formula	space group	case	theory	remark	result	experimental value
VMo₂Si₃C₆	P3m1	-	r2SCAN	-	N(E) within ~0.4 eV of EF 0.424 states/eV per atom	-
galena (PbS)	Fm3̄m	-	HSE06	-	computed band gap Eg 0.88 eV	band gap = 0.42 eV (NaCl type, 300 K, direct)
InGaSSe2	-	sheet, two layers, parallel, Se over In	LAK	doubtful: the k-mesh, or the interpolation on it, may be too coarse	workfunction 3.70 eV	-
rock-salt YN	-	-	PBEsol	-	volume per atom 14.3 Å3/atom	volume = 14.65 Å³/atom (diffraction)
Pd2S	P63/mmc	-	PBEsol	-	volume per atom 15.4 Å3/atom	-
Mg2TiGeO6	C2/m	1 + 1 superlattice	PBEsol	-	volume per atom 9.4 Å3/atom	-
Al₆BiSbTe₄	P4/mmm	periodic 1/1 multilayer	PET-OMAD-S (machine-learned potential)	-	bulk modulus 58 GPa	-
VWB2	Imm2	-	r2SCAN-L	doubtful: it includes the strain energy of another functional's geometry	formation energy 0.09 eV atom⁻¹	-
Zr₂PdAuGa₂	P3̄m1	periodic 2/2 multilayer	PBEsol	-	computed band gap Eg 0.00 eV	-
MoWO₆	P3	periodic 1/1 multilayer	PET-MAD-S 1.6 (machine-learned potential)	-	Debye characteristic temperature from elastic data 432.9 K	-
MgHfNbC	P2/c	periodic 2/2 multilayer	HSE06	-	volume per atom 17.0 Å3/atom	-
BaCoRhAsP	C222	2 + 2 superlattice	r2SCAN	-	formation energy -0.86 eV atom⁻¹	-
SrPt₂SnSi	P4/nmm	-	vdW-DF-cx	doubtful: it includes the strain energy of another functional's geometry	formation energy -0.89 eV atom⁻¹	-
Hf₃Zr₃MnInBi	P6̄	periodic 1/1 multilayer	MACE-MPA-0 (machine-learned potential)	doubtful: it relaxed to a cell whose proportions differ from the given one's by over 8%	formation energy -0.18 eV atom⁻¹	-
Gd₂B₃C₂	Cmmm	-	r2SCAN	-	volume per atom 12.5 Å3/atom	-
chalcopyrite CuAlTe₂	-	-	PBEsol	-	volume per atom 26.9 Å3/atom	-